Calculated properties

Calculations on the (7 -1 1)-oriented surface of TiN [Fm-3m] (unreconstructed, vicinal to (100), lowest-energy edge termination in PBEsol at midway chemical potentials, whose least coordinated atom is N with 3 neighbours, with 0.5 more N atoms per period than the crystal and its terraces would have) with RPBE on rescaled PBEsol geometries (remark: not checked against measurements) yield a workfunction of 3.51 eV.

Calculations on TiSi2(110) surface [Fddd] (outer planes as cut: Ti2/Si2/Si2/Ti2 at depths of 0.0/0.7/1.4/2.1 Å, axes: 4.8 × 8.3 × 8.5 Å) with RPBE//rev-vdW-DF2 (remark: not checked against measurements) yield a workfunction of 3.24 eV. Experiment gives TiSi2 (Fddd) a work function of 3.95 eV.

With rev-vdW-DF2, we obtain for HfSi(011) surface [Pnma] (outer planes as cut: Hf2/Hf2/Si2/Si2 at depths of 0.0/0.8/1.6/2.2 Å, axes: 6.9 × 3.8 × 5.2 Å) (remark: not checked against measurements) a workfunction of 4.13 eV.

Calculations on Co(0001) with Al in a quarter of its top layer with r2SCAN+rVV10 (remark: the added element's arrangement is assumed) yield a workfunction of 4.69 eV.

With r2SCAN+rVV10//rev-vdW-DF2, we obtain for the (101) surface of RhSi [Pnma] (outer planes as cut: Rh2/Si/Si/Si at depths of 0.0/0.2/0.7/1.8 Å, axes: 5.6 × 3.1 × 6.4 Å) (remark: not checked against measurements) a workfunction of 4.56 eV.

Calculations on WAl5(10-11) surface [P6322] (outer planes as cut: W/Al/W/Al at depths of 0.0/0.3/0.6/0.9 Å) with r2SCAN+rVV10//rev-vdW-DF2 (remark: not checked against measurements) yield a workfunction of 3.98 eV.

With r2SCAN+rVV10 on rescaled PBEsol geometries, we obtain for Al(111) surface [Fm-3m] (unreconstructed) (remark: not checked against measurements) a workfunction of 4.15 eV. When it is measured, the work function is 4.25 eV (fcc, (111) face).

With optB88-vdW//rev-vdW-DF2, we obtain for Rh2Si(012) surface [Pnma] (outer planes as cut: Rh/Rh/Si/Si at depths of 0.0/0.1/0.3/0.5 Å, axes: 5.5 × 3.9 × 7.4 Å) (remark: not checked against measurements) a workfunction of 4.91 eV.

With RPBE on rescaled PBEsol geometries, we obtain for the (111) surface of Pb [Fm-3m] (unreconstructed) (remark: not checked against measurements) a workfunction of 3.59 eV. In experiments on it, the work function is 4.05 eV (single crystal, (111) face, angle-resolved photoemission).

Calculations on the (11-28) surface of Ru [P63/mmc] (unreconstructed, vicinal to (0001)) with r2SCAN+rVV10 on rescaled PBEsol geometries (remark: not checked against measurements; run without spin, though a magnetic state lies lower) yield a workfunction of 4.55 eV. As measured, Ru (hcp, P63/mmc) has a work function of 4.7 eV.

Calculations on Ir(221) surface [Fm-3m] (unreconstructed, vicinal to (111)) with DFT-PBEsol (remark: not checked against measurements) yield a workfunction of 5.29 eV. Experiment gives Ir (fcc, Fm-3m) a work function of 5.3 eV (polycrystal).

Calculations on Cu(111) under 3% of biaxial tension with DFT-PBEsol yield a workfunction of 4.82 eV.

With r2SCAN+rVV10//rev-vdW-DF2, we obtain for the (201) surface of NiSi [Pnma] (outer planes as cut: Si/Ni/Si/Ni at depths of 0.0/0.4/0.5/0.6 Å, axes: 5.2 × 3.4 × 5.6 Å) (remark: not checked against measurements) a workfunction of 4.85 eV. In experiments on NiSi (Pnma), the work function is 4.82 eV.

Calculations on Mo(110) surface alloy with 25 at.% Zr in the outermost layer with DFT-PBEsol (remark: the added element's arrangement is assumed) yield a workfunction of 4.38 eV.

With r2SCAN+rVV10, we obtain for W(110) surface alloy with 25 at.% Mg in the outermost layer (remark: the added element's arrangement is assumed) a workfunction of 4.59 eV.

Calculations on the (110) surface of CoSi [P213] (outer planes as cut: CoSi/Co/Co/CoSi at depths of 0.0/0.7/0.9/1.6 Å) with RPBE//rev-vdW-DF2 (remark: not checked against measurements) yield a workfunction of 4.42 eV. As measured, CoSi (P213) has a work function of 4.87 eV (polycrystal).

With DFT-r2SCAN, we obtain for WSi2(112) surface [I4/mmm] (C11b structure, 15.7 Å slab, relaxed in the 1×1 cell, cut between atomic planes 0.67 Å apart, with Si outermost on both sides) a workfunction of 4.77 eV. Measurements on WSi2 (I4/mmm) find a work function of 4.62 eV.

Calculations on Zn(10-10) surface [P63/mmc] (15.8 Å slab, relaxed in the 1×1 cell, cut between atomic planes 1.51 Å apart) with DFT-r2SCAN (remark: may depend on the slab's thickness) yield a workfunction of 4.29 eV. When Zn (hcp, P63/mmc) is measured, the work function is 4.24 eV (polycrystal).

Calculations on Ta(110) surface alloy with 25 at.% Ge in the outermost layer with RPBE (remark: the clean slab's structure differs between functionals; the added element's arrangement is assumed) yield a workfunction of 4.16 eV.

With DFT-PBEsol, we obtain for Rh(111) with a quarter monolayer of C (remark: the added element's arrangement is assumed) a workfunction of 5.70 eV.

With r2SCAN+rVV10 on rescaled PBEsol geometries, we obtain for the (5 -1 1)-oriented surface of NiAl [Pm-3m] (unreconstructed, vicinal to Al-ended (100), third lowest-energy edge termination in PBEsol at midway chemical potentials, whose least coordinated atom is Al with 4 neighbours, with 1 more Al atom per period than the crystal and its terraces would have) (remark: not checked against measurements; run without spin, though a magnetic state lies lower) a workfunction of 4.26 eV.

With RPBE//rev-vdW-DF2, we obtain for RuAl(210) surface [Pm-3m] (outer planes as cut: Al/Ru/Al/Ru at depths of 0.0/0.7/1.3/2.0 Å) (remark: not checked against measurements) a workfunction of 4.17 eV.

With r2SCAN+rVV10//rev-vdW-DF2, we obtain for the (001) surface of CuAl [C2/m] (outer planes as cut: Al/Al/Al/Cu at depths of 0.0/0.2/0.4/1.7 Å, axes: 12.1 × 4.1 × 6.9 Å) (remark: not checked against measurements) a workfunction of 4.53 eV.

With RPBE//rev-vdW-DF2, we obtain for CuAl2(101) surface [I4/mcm] (outer planes as cut: Al/Al/Cu/Al at depths of 0.0/1.2/1.5/1.9 Å, axes: 6.0 × 6.0 × 4.9 Å) (remark: not checked against measurements) a workfunction of 3.95 eV.